Simulation summary

r2SCAN+rVV10 gives CsGaTe<sub>2</sub> in #119 a volume per atom of 35.9 Å^3/atom. When CsGaTe2 (C2/c) is measured, the volume is 38.40 Å³/atom (diffraction).
r2SCAN+rVV10 gives TlCsI3 in Cm, monoclinic a lowest of the three principal plasma energies of 0.02 eV, a fraction of incident solar radiation absorbed by a flat surface of 66 %, a plasmonic figure of merit −ε′/ε″ at 633 nm of 0.00 and a reflectance R at λ = 633 nm of 38 %.
r2SCAN+rVV10 gives SnSe<sub>2</sub> in #122 a magnetic moment of 0.00 Bohr magnetons per atom.
HSE predicts that AgTiOF3 in Pc has a theoretical electronic band gap of 3.60 eV.
r2SCAN+rVV10 gives Si4B2As4O17 in Cm a ΔH<sub>f</sub> of -2.27 eV per atom.
r2SCAN+rVV10 gives tetragonal AuCsBr3 perovskite in I4/mmm, #139 a low-frequency dielectric constant of 16.2.
HSE gives AlPS<sub>4</sub> in #23 a theoretical minimum direct band gap of 3.66 eV.
optB86b-vdW gives Tl<sub>2</sub>PbO<sub>2</sub> in #166 a volumetric mass density of 10.17 g/cc and an E<sub>hull</sub> (compound itself excluded from the hull) of 60 meV per atom.